Calculated properties

Cs2GeI2Br4 (I4/mmm) was studied in r²SCAN, where its volume equals 38.3 Å³ per atom. Sc2AlGe2 (scandium aluminum germanide) (P4/mbm, #127) was studied in r²SCAN, where its bulk modulus equals 99 GPa. Within r2SCAN+U, Cs2MnMoF6 (cesium manganese molybdenum fluoride) (P2/c, #13) is found to have a net moment of 0.00 μB per atom. BeMnSiTe4 (I-4) was studied in r2SCAN+rVV10, where its volume equals 29.0 Å³ per atom. Within r2SCANh, double perovskite Ba2CdWO6 (Fm-3m) is found to have a calculated least direct gap of 4.56 eV, a density of 7.63 g/cm³ and an energy above competing phases of -34 meV/atom. β-beryllium monoxide was studied in r²SCAN, where its density equals 2.91 g/cm³ and its cohesive energy equals 6.26 eV/atom. Measurements on it find a density of 2.69 g/cm³ (β, tetragonal, theoretical density, high-temperature phase). Measurements on BeO (P63mc) find a cohesive energy of 6.07 eV per atom. Within r2SCAN+rVV10, K2AuSb (Cmcm) is found to have a density of 5.02 g/cm³, an energy above competing phases of -37 meV/atom and a cohesive energy of 2.70 eV/atom. CGeMn3 (Pm-3m, #221) was studied in r²SCAN, where its density equals 6.48 g/cm³, its energy above competing phases equals 40 meV/atom, its cohesive energy equals 4.33 eV/atom and its states at Fermi level equals 0.67 per eV per atom. Within r²SCAN, Gd2Ni intermetallic (I4/mcm, #140) is found to have a bulk modulus of 58 GPa. RaRu2O6 (P-31m) was studied in r2SCAN linear response, where its magnon bandwidth by linear response equals 208 meV, its Curie-Weiss temperature by linear response equals -933 K and its magnon speed by linear response equals 74.0 km/s. Within G0W0 from r2SCAN, before the exciton, Na2SrSe2 (sodium strontium selenide) (P-3m1, #164) is found to have a calculated band gap by G0W0, before the exciton of 4.30 eV. Within r²SCAN, TiNi2Be3 intermetallic (P6/mmm, #191) is found to have a largest atomic moment of 0.18 μB, a magnetisation of 0.08 T, a size of the spin polarisation at Fermi level of 17 % and a lead of parallel spins over the best other order of 7 meV per magnetic atom. Within GGA-PBE, TbBi2O4Br (P4/mmm) is found to have a volume of 18.0 Å³ per atom. Experimentally, it has a volume of 17.27 Å³/atom (diffraction). LiMgO4Sb (Imma, #74) was studied in r²SCAN, where its energy of formation equals -2.17 eV per atom. Within r2SCAN+rVV10, hexagonal lanthanum tribromide is found to have a calculated least direct gap of 3.61 eV. When it is measured, the optical gap is 5.4 eV (10 K, synchrotron luminescence excitation spectra). AsCV3 (Pnma, #62) (ISPIN = 1) was studied in r²SCAN, where its density equals 6.69 g/cm³, its cohesive energy equals 5.49 eV/atom and its states at Fermi level equals 0.75 per eV per atom. Within HSEsol, NaBiTe2 (sodium bismuth telluride) (I4/mcm, #140) is found to have a volume of 32.5 Å³ per atom. ThCoNi4 intermetallic (R-3m, #166) (double counting: fixed, kelvin: 600) was studied in PBEsol+DMFT at 600 K with a fixed double counting, paramagnetic, where its paramagnet's gap by DMFT equals 0.0 eV, its mass enhancement by DMFT equals 1.7, its electronic heat capacity coefficient γ by DMFT, per formula unit equals 33.4 mJ/(mol K²), its paramagnet's largest lasting local moment along one axis by DMFT equals 0.6 μB and its largest instantaneous local moment along one axis by DMFT equals 1.55 μB. Within r2SCAN+rVV10, KNi3P (I4mm) is found to have a net moment of 0.00 μB per atom. Within r²SCAN, Pd3CuZn2 (P4/mmm) is found to have a density of 10.42 g/cm³, an energy above competing phases of 9 meV/atom, a cohesive energy of 3.66 eV/atom and a states at Fermi level of 0.28 per eV per atom. Within r²SCAN, orthorhombic beryllium silicon nitride is found to have a shear modulus of 188 GPa and a Young's modulus of 446 GPa. Within band alignment (HSE06, as a correction to r2SCAN), the (001) surface plane of CaTiN2 (calcium titanium nitride) (Pmmn, #59) (against: water) is found to have a margin for making hydrogen at pH 7 by HSE06 of 2.42 eV, a margin for making oxygen at pH 7 by HSE06 of -1.81 eV and a limiting margin for splitting neutral water by HSE06 of -1.81 eV. antifluorite Li2Se (Fm-3m) was studied in r2SCANh, where its calculated least direct gap equals 4.64 eV, its density equals 2.88 g/cm³ and its energy above competing phases equals -344 meV/atom. Experimentally, it has a density of 2.83 g/cm³ (fluorite, X-ray). Within r²SCAN, AgNa4O6Te (C2/m, #12) is found to have a density of 4.74 g/cm³, an energy above competing phases of -18 meV/atom and a cohesive energy of 3.67 eV/atom.